DFT results

formula  space group  case  functional  result  experiment
orthorhombic lead zirconium oxide (PbZrO3)  Amm2  -0.8% equibiaxial strain in (001)  HSE06@PBE  calculated band gap 3.66 eV  -
orthorhombic vanadia (V2O5)  Cmcm  -  HSE  calculated band gap 3.54 eV  V2O5 (orthorhombic layered (Pmmn)): optical gap = 2.3 eV (single crystal, 300 K, transmission EELS)
tetragonal Sr2PbTi3O9  P4/mmm  P = 4 GPa  GGA-PBE  lattice constant a 3.920 Å; lattice constant c 11.77 Å; density 6.152 g/cm³; mean distance to the nearest neighbour 2.118 Å  -
GeBiSb3Te7  P3m1  -4.5% biaxial strain in the (11-20) plane  rev-vdW-DF2  energy relative to the unstrained cell 37.42 meV/atom; mean in-plane stress, positive in tension -4.638 GPa  -
rhombohedral CdZnO2  R3m  -1.5% equibiaxial strain in (10-10)  GGA-PBE  lattice constant c 16.91 Å; density 6.091 g/cm³; mean distance to the nearest neighbour 2.032 Å; shortest distance from Zn to its first shell of neighbours 1.953 Å; longest distance from Zn to its first shell of neighbours 2.069 Å; strain normal to the (10-10) plane 1.859 %  -
2H-molybdenum(IV) telluride  -  +1% equibiaxial strain in (0001)  GW (G₀W₀@PBE)  calculated smallest direct gap 1.221 eV  MoTe2 (P63/mmc): smallest direct gap = 1.06 eV (roughly, as the A exciton's energy, at an unstated temperature, by spectroscopic ellipsometry, on exfoliated multilayer flakes)
N-phase sodium niobium oxide  -  -  GGA-PBEsol  calculated smallest direct gap 2.621 eV  NaNbO3 (Pbcm): smallest direct gap = 4.45 eV (295 K, spectroscopic ellipsometry)
cubic Pt3Bi2Se2  I213  -  MACE-MPA-0 (machine-learned potential)  formation energy -0.33 eV/atom  -
trigonal Hf5TaC4  P3m1  -  GGA-PBE  formation energy -0.70 eV/atom  -
Sr3HfTi2O9  P4/mmm  at 12 GPa  GGA-PBE  mean electron effective mass 0.61 m_e  -
monoclinic MgZnO2  Cm  uniaxial [100] strain of +2%  GGA-PBE  longest distance from Zn to its first shell of neighbours 2.024 Å; mean transverse strain -0.642 %  -
A15 Nb3Ge  Pm-3n  -  GGA-PBE  volume 17.2 Å³/atom  volume = 17.25 Å³/atom (diffraction)